Simulation summary

According to PBEsol, the (11-20) surface of Rb2NaMnH6 (space group P-3m1) (5.9 Å film) has a work function of 1.72 eV.

According to mBEEF, V3GaC (space group Cmcm) has a density of states within about 0.4 eV of the Fermi level of 0.648 states/eV per atom.

According to BLYP, a (001) thin film of RbTiSe2 (about 8 Å thick (on the ordered crystal's own axes), with Te for the outermost Se) has an electron affinity of 3.81 eV.

According to PET-OMat-S (machine-learned potential), rubidium(I) oxide(11-20) (space group R-3m) (8.3 Å film) has a surface energy of 0.21 J/m².

At the LDA (VWN) level, Ta2MoMn (space group P4/mmm) shows a density of states within about 0.2 eV of the Fermi level of 0.690 states/eV per atom and a mean Fermi velocity of 4.533 10⁵ m/s.

According to PBEsol, ordered CsCuS0.5Se0.5 (space group Amm2) has a shear modulus (Hill average) of 6.59 GPa, a Young's modulus (Hill average) of 17.51 GPa, a Poisson's ratio (Hill average) of 0.329, a longitudinal speed of sound in a polycrystal of 2.505 km/s and a transverse speed of sound in a polycrystal of 1.266 km/s.

At the HISS level, a neutral Ag-on-Sn antisite (site 2 of 2) in AgSn2Sb3 (space group Cc) (36-atom cell) shows a density of states within about 0.4 eV of the Fermi level of 0.221 states/eV per atom.

According to HSE06, divanadium trioxide(100) (space group C2/m) (9.9 Å film) has a density of states within about 0.2 eV of the Fermi level of 0.184 states/eV per atom.

At the HSE06 level, ordered Ba0.5Ca0.5CuSi (space group P-3m1) (remark: doubtful) shows a density of states within about 0.4 eV of the Fermi level of 0.389 states/eV per atom.

At the LDA level, Bi substituting for S (site 1 of 5) in a sheet of TiSn4S5Se5 (1 in 10) (remark: doubtful) shows a net spin moment of the cell of 0.074 μB and a largest spin moment on one atom of 0.027 μB.

According to SevenNet-l3i5 (machine-learned potential), ScZrNi2 (space group Fm-3m) has a lowest optical phonon at the zone centre (negative if imaginary) of 19.46 cm⁻¹.

According to r2SCAN+rVV10, the point defect Cd(Ni) in BiNiF6 (space group R-3) (1 in 4) has a density of states within about 0.4 eV of the Fermi level of 0.118 states/eV per atom.

According to r2SCAN, Ti2V3C4(001) (space group C2/m) (6.3 Å film) has a surface energy of 2.39 J/m².

According to rev-vdW-DF2, the (100) surface of In2GaAs3 (space group Cmc21) (8.2 Å film) has an electron affinity of 3.95 eV.

According to PBEsol, RhPt2Al4(0001) (space group R-3m) (13.7 Å film) has a density of states within about 0.2 eV of the Fermi level of 0.129 states/eV per atom.

According to PET-MAD-S 1.6 (machine-learned potential), SrAu5Zn(100) (space group I-4m2) (10.7 Å film) has a surface energy of 0.93 J/m².

At the PBEsol level, the (010) surface of Mg2TaN3 (space group C2/m) (13.9 Å film) shows a calculated band gap of 0.26 eV.

According to PET-MAD-S 1.6 (machine-learned potential), Nb3W (space group R-3m) (remark: without LO-TO splitting) has a highest zone-center phonon frequency of 187 cm⁻¹.

According to PET-OMAD-S (machine-learned potential), ordered In0.6Ga0.4As0.6Sb0.4(010) (space group Imm2) (6.5 Å film) has a surface energy of 0.52 J/m².

At the HISS+SOC level, PdAu4Al(010) (space group Amm2) (8.0 Å film) (remark: doubtful: it includes the strain energy of another functional's geometry) shows a surface energy of 1.12 J/m².

According to r2SCAN, HfTiMnRh (space group P4mm) has a volume of 15.0 Å³ per atom.

At the PET-OMAD-S (machine-learned potential) level, the neutral point defect Ge(Si) (site 1 of 4) in Sn3Si4Ge7 (space group Imm2) (28-atom cell, from the pure elements) shows a formation energy of -0.07 eV.

At the HISS level, CaAg4Zn2 (space group I4/mmm) shows a density of states within about 0.2 eV of the Fermi level of 0.279 states/eV per atom.

According to r2SCAN, the point defect Y(Nb) in AlB2-type niobium diboride (1 in 8) (remark: doubtful) has a substitution energy of 0.17 eV.

At the HSE06 level, LuRe2(10-10) (space group P63/mmc) (13.8 Å film) (remark: doubtful: it includes the strain energy of another functional's geometry) shows a surface energy of 2.45 J/m².

At the vdW-DF2 level, the point defect Al(Zn) (site 1 of 3) in La2Au3Zn4Ga (space group P-4m2) (1 in 16) shows a density of states within about 0.4 eV of the Fermi level of 0.639 states/eV per atom.

At the SOGGA level, the neutral point defect B(i) in VRuMo2O10 (space group P4) (28-atom cell) shows a density of states within about 0.4 eV of the Fermi level of 0.312 states/eV per atom, a spin polarisation near the Fermi level of 40.91 %, a net spin moment of the cell of 2.647 μB and a largest spin moment on one atom of 1.170 μB.

At the mTASK level, the point defect Na(Ag) in AgNCO (space group Cmcm) (12.5% Na) shows a calculated widest gap near the Fermi level of 3.350 eV and a calculated gap between filled and empty levels of 3.350 eV. As measured, undoped AgNCO (Cmcm) has an optical gap of 4.0 eV (optical).

According to PBEsol, ordered TiTa0.5Nb0.5Co2Al2 (space group Cm) has a volume of 13.6 Å³ per atom.

At the TASK level, Na2CdSiSe3S (space group Cm) shows a hole mass (harmonic mean over directions) of 0.921 m_e.

According to PBEsol, Ag2GeS2Se (space group Cmc21) has a mean electron effective mass of 0.07 electron masses.

At the HSE06 level, ordered LiHf0.75Ti0.25RhPb (space group P-43m) shows a formation energy of -0.63 eV per atom.